As measured, MoS1.5Se0.5 (alloy, P63/mmc) has an optical gap of 1.79 eV (1 layer, photoluminescence). According to GW (G₀W₀@PBE), ordered MoS1.5Se0.5 (space group #156) (uniaxially strained by +1% along [1-100]) (remark: doubtful) has a calculated band gap of 1.1 eV.